Computed values

tetragonal Hf2NbTiO8 (hafnium niobium titanium oxide) (I-42m) by DFT (PBEsol) -> mean atomic volume 10.6 A^3/atom
CdI2-type MgBr2 (P-3m1) by SevenNet-0+D3(BJ) (machine-learned potential) -> mean atomic volume 26.8 A^3/atom
Al5As2Sb3 (I-4m2), +1% biaxial strain in the (001) plane by DFT (PBEsol) -> E(ε) − E(0) 1.407 meV per atom, avg. in-plane stress (+ = tension) 0.859 GPa
rhombohedral Al2AsSb (R3m), +2.4% isotropic strain within the (10-10) plane by r2SCAN meta-GGA -> E(ε) − E(0) 11.88 meV per atom, avg. in-plane stress (+ = tension) 2.985 GPa
monoclinic ScLuF6 (scandium lutetium fluoride) (P2/m) by DFT (PBEsol) -> ρ_calc 5.404 g/cc, mean nearest-neighbor separation 2.134 Å, unit cell dimension a 4.158 Å, b 3.780 Å, length of lattice vector c 6.527 Å, β angle of the conventional unit cell 90.22 degrees
anti-CdI2-type CTa2, ε_biax = +2.4% in the (0001) plane, all other strains zero by DFT (PBE) -> N(E_F) 0.248 states/eV per atom, average Fermi velocity 4.106 10⁵ m/s
monoclinic TiPdSi2 (titanium palladium silicide) (P21/m), P = 9 GPa by optB88-vdW -> mean atomic volume 14.5 A^3/atom
trigonal AlAsGaSb (P3m1), +3.6% [1-100] uniaxial strain, lateral dimensions fixed by DFT (PBE) -> mean nearest-neighbor separation 2.569 Å, minimum first-shell distance around As 2.510 Å, distance from arsenic to the furthest atom in its first coordination sphere 2.636 Å
tetragonal O2PbSTi (P4/mmm) by SCAN -> calculated band gap 0.42 eV
hexagonal GeSi (P63mc), -3% isotropic strain within the (0001) plane by DFT-LDA -> mean atomic volume 19.6 A^3/atom
hexagonal HfMoS4 (hafnium molybdenum sulfide) (P-6m2), -1% isotropic strain within the (0001) plane by PBE+D3(BJ) -> out-of-plane strain ε_⊥ for the (0001) orientation 0.285 %
trigonal Cd2SeTe (P3m1), +3% isotropic strain within the (0001) plane by bond-order (force field) (remark: without LO-TO splitting) -> highest optical phonon frequency at Γ 206 cm-1
BiSb3Se3Te3, isolated sheet, biaxially strained in plane by +1.2% by HSE06@PBE -> calculated smallest valence-to-conduction band gap at the same k-point 1.240 eV
α-MgH2 (P42/mnm) by DFT (PBE) -> mean atomic volume 10.3 A^3/atom [experimental value: volume = 10.27 Å³/atom (diffraction)]
cubic La2FeAlO6 (lanthanum iron aluminum oxide) (Fm-3m) by r2SCAN meta-GGA (remark: doubtful) -> harmonic mean of the directional hole effective masses 1.926 m_0
monoclinic BiNbBr8 (bismuth niobium bromide) (C2/m), -0.75% isotropic strain within the (001) plane by HSE06@PBE -> calculated band gap 1.47 eV
trigonal CNTi4V2 (P-3m1) by PET-OMat-S (machine-learned potential) -> mean atomic volume 13.1 A^3/atom
orthorhombic WMoN2 (tungsten molybdenum nitride) (Pmm2), shear strain of +4.5% between the [001] and [100] directions by DFT-LDA -> average DOS within approximately ±0.2 eV of the Fermi level 0.520 states/eV per atom
trigonal AlAs3Ga2In3P3 (P31m), -0.5% isotropic strain within the (0001) plane by DFT (PBE) -> mean atomic volume 24.8 A^3/atom
SnGe2O6 (C2/c), +0.5% biaxial strain in the (001) plane by DFT (PBEsol) (remark: without LO-TO splitting) -> highest optical phonon frequency at Γ 942 cm-1
Ba2ScTaO6 (Amm2) by MACE-MPA-0 (machine-learned potential) -> mean atomic volume 14.6 A^3/atom
tetragonal RbLiCuBr4 (rubidium lithium copper bromide) (I-4m2) by PET-OMat-S (machine-learned potential) -> bulk modulus 12 GPa
rock-salt InP by r2SCAN meta-GGA -> ρ_calc 5.835 g/cc, mean nearest-neighbor separation 2.748 Å, unit cell dimension a 5.495 Å, shortest interatomic distance involving In 2.748 Å [experimental value: InP (F-43m): density = 4.787 g/cm³ (300 K)]
Mg3CdO4 (Pm-3m) by SevenNet-0 (machine-learned potential) (remark: without LO-TO splitting) -> highest optical phonon frequency at Γ 523 cm-1